| Formula | Space group | Case | Theory | Remark | Result | observed |
|---|---|---|---|---|---|---|
| Mg2Si | Fm-3m | - | SevenNet-0 (machine-learned potential) | - | longitudinal sound velocity vl (polycrystalline) 6.475 km s⁻¹; vt (polycrystal) 3.315 km s⁻¹; elastic-constant Debye temperature TD 397.8 K | Debye temperature = 570 K (from elastic constants, resonant ultrasound) |
| SrAlSiH | P3m1 | - | PET-OMAD-S (machine-learned potential) | - | ΔEf -0.5 eV per atom | - |
| Mg3ZnO4 | C2/m | +6.75% shear strain between [100] and [010] | DFT (PBEsol) | - | electron effective mass m* 0.31 m₀ | - |
| GeSi3C6 | R3m | - | r²SCAN+rVV10 | - | N(E) within ~0.2 eV of EF 0.157 states/eV per atom | - |
| Sc2H3P3O9 | P63/m | - | SevenNet-0 (machine-learned potential) | without LO-TO splitting | top zone-centre optical mode 2400 cm⁻¹ | - |
| Pt3Ga2Sb2 | C2/m | - | r2SCAN meta-GGA | doubtful: it includes the strain energy of another functional's geometry | ΔEf -0.5 eV per atom | - |
| Cd2MnZnTe4 | Cm | - | DFT (PBEsol) | without LO-TO splitting | top zone-centre optical mode 197 cm⁻¹ | - |
| Na4MgMn3F12 | Cmmm | - | PBE+U | - | volume 14 Å³ per atom | - |
| InGaS2 | - | sheet, +1.5% biaxial strain in its plane | PBEsol+SOC | doubtful | ionization potential 6.4 eV | - |
| LaSO | Cmce | - | DFT (PBEsol) | - | wavenumber of the lowest-lying optical phonon at the Brillouin zone centre (negative if imaginary) 59.46 cm⁻¹ | - |
| Cu2InAlO4 | P-3m1 | +2% biaxial strain in the (10-10) plane | GW (G₀W₀@PBE) | - | calculated minimum direct band gap 2.377 eV | - |
| GeSnO4 | P-4m2 | - | DFT (PBE) | - | crystal density 6.314 g/cm^3; average distance from each atom to its closest neighbor 1.938 Å; lattice parameter along the a axis 3.416 Å; unit-cell edge length c 5.755 Å; average distance from the Ge site to its 4 nearest neighbors 1.896 Å | - |
| Co3Ni3Sn4S4 | Cm | +1.6% biaxial strain in the (001) plane | DFT (PBEsol) | - | volume 16 Å³ per atom | - |
| LiNbSO | Pmm2 | -1.6% uniaxial strain along [100] | DFT (PBEsol) | - | N(E) within ~0.2 eV of EF 0.302 states/eV per atom; average band velocity magnitude at EF 2.832 10⁵ m/s | - |
| NaLiTa2O6 | Fm-3m | - | DFT (PBEsol) | - | calculated minimum direct band gap 2.259 eV | - |
| ordered Ga1.5Al0.5O3 | Cm | +1% uniaxial strain along [001] | HSE06@PBE | - | calculated minimum direct band gap 4.515 eV | Ga1.5Al0.5O3 (alloy, monoclinic beta, C2/m): band gap = 5.15 eV (film, XPS energy loss onset) |